First-principles data

formula; space group; system; theory; theoretical E_gap [eV]; observed
CaTi2O5; P-1, No. 2; on the lattice of CaGe2O5; HSE06; 4.61; -
Ni4RhAl5; P4/mmm, No. 123; -; PBEsol; 0.00; -
ordered MgS0.25Se0.75; Amm2, No. 38; +2.4% biaxial strain in the (001) plane; GLLB-SC; 4.89; -
Pb3Cd3S2Te4; P4mm, No. 99; -; HSEsol; 0.00; -
C10H8I2N2Pt; C2/c, No. 15; -; HSE06+D3(BJ); 2.51; -
Np2Rh2Sn; P4/mbm, No. 127; -; PBEsol; 0.00; -
AgZnGaS3; Cm, No. 8; -; HSE06; 1.92; -
MgBe3S3Se; Pmm2, No. 25; on the lattice of CdBe3S3Se; TASK; 4.16; -
PbGe3Te4; R3m; at 1 GPa; QSGW; 0.88; -
MgSn2Cl6; C2/m; -; revM11; 8.60; -
Pb5SnS5Se; Pm, No. 6; -1% uniaxial strain along [100]; HSE06; 0.45; -
ordered Zr0.5Ti0.5N; Cm, No. 8; -; HSE06; 0.00; -
Al; P6/mmm, No. 191; -; rSCAN; 0.00; Al (phase not stated): band gap 0 eV (a metal, no gap)
Zr4NiGa; P4/mcc, No. 124; at 6 GPa; PBEsol; 0.00; -
In3Sb2As; I-4m2, No. 119; -; r²SCAN; 0.00; -
V4Pd4AgAu3; C2; -; WC; 0.00; -
VNi; P4/mmm, No. 123; -1% uniaxial strain along [001]; rSCAN; 0.00; -
antiperovskite Ti3AlN; -; -; r2SCAN-L; 0.00; -
KFeSe2; C2/c, No. 15; -1.5% biaxial strain in the (001) plane; TASK; 1.45; -
Ta4Mo3; C2/m; -1% biaxial strain in the (001) plane; r²SCAN; 0.00; -
Sr2PtAuAl12; I4/mmm; -; r²SCAN; 0.00; -
V4TiC5; R-3m, No. 166; -2% biaxial strain in the (0001) plane; HSE06; 0.00; -
BaCaPb; Pnma, No. 62; at 4 GPa; LAK; 0.27; -
Al6Se5S; P3m1, No. 156; -1.5% biaxial strain in the (0001) plane; DD-PBE0; 2.28; -
ordered PtSSe0.5Te0.5; P2_1/m, No. 11; at 1 GPa; rev-vdW-DF2; 0.00; -
SnMo2S8; C2/m; -; HSE06; 0.00; -
CaTa2Sb2O11; Cm, No. 8; -; HSE06; 3.72; -
anticotunnite Mg2Ge; -; +1.6% biaxial strain in the (001) plane; LDA; 0.00; unstrained Mg2Ge (Fm-3m): band gap 0.54 eV (polycrystal)
Pd4Cu3Ga; Cmmm, No. 65; Cmmm order with 33% unlike pairs; LDA; 0.00; -
ordered Mg0.125Zn0.875O; Cm, No. 8; +1.6% biaxial strain in the (100) plane, other dimensions held; vdW-DF-C09; 1.07; -
Ta4CrW3N4; I4mm, No. 107; +3% biaxial strain in the (001) plane, other dimensions held; HISS; 0.00; -
BaAu2F12; P-4m2, No. 115; -; N12-SX; 4.26; -